Task: estimate the hybrid DFT (HSE06) result for the iron germanide Fe7Ge (Fm-3m) (same cell size and shape as Ni7Ge).
Answer: total magnetic moment per atom 2.45 μB/atom

Q: What does PET-OMat-S (machine-learned potential) give for CuAgCdSiSe2Te2 (C2)?
A: The wavenumber of the lowest-lying optical phonon at the Brillouin zone centre (negative if imaginary) is 31.54 1/cm.

Q: What does DFT-PBEsol give for the gallium aluminum arsenide GaAlAs2 (P-4m2) (+5.4% shear, axes [100] and [001])?
A: The electron band mass is 0.07 m₀.

Task: estimate the DFT (LDA) result for carbon dioxide (Pbcn).
Answer: V/N 12.3 Å3/atom
When CO2 (Pa-3) is measured, the volume is 14.82 Å³/atom (150 K, diffraction).

Q: What does PBE+U give for Gd5Ga2P (Amm2)?
A: The unit cell dimension a is 6.432 angstrom, the lattice parameter b is 15.05 angstrom and the c is 8.622 angstrom.

Q: What does hybrid DFT (HSE06) give for Ag2AlGaSTe3 (P1)?
A: The theoretical band-gap energy is 1.75 eV.

Q: What does DFT-PBEsol give for Ir4Bi4TeS3 (R3)?
A: The heat of formation is -0.25 eV atom⁻¹.

Task: estimate the DFT (r2SCAN) result for the calcium zinc oxide CaZnO2 (Pmmn).
Answer: theoretical band-gap energy 3.03 eV

Task: estimate the HLE17 result for TiVSn2S8 (P-3m1) (-2.4% biaxial strain in the (0001) plane).
Answer: total magnetic moment per atom 0.08 μB/atom

Q: What does SCAN give for In3PAs2 (Imm2)?
A: The theoretical band-gap energy is 0.19 eV.
Experimentally, In3PAs2 (alloy, F-43m) has a band gap of 0.7 eV (0 K, transmission edge and photoluminescence).

Task: estimate the DFT-PBEsol result for L10 FeNi (P4/mmm).
Answer: V/N 10.8 Å3/atom
Measurements on it find a volume of 11.49 Å³/atom (diffraction).

Task: estimate the mBEEF result for RbHg4P3 (R-3m).
Answer: density of electronic states g(E) within roughly 0.2 eV on either side of the Fermi level 0.130 states/eV per atom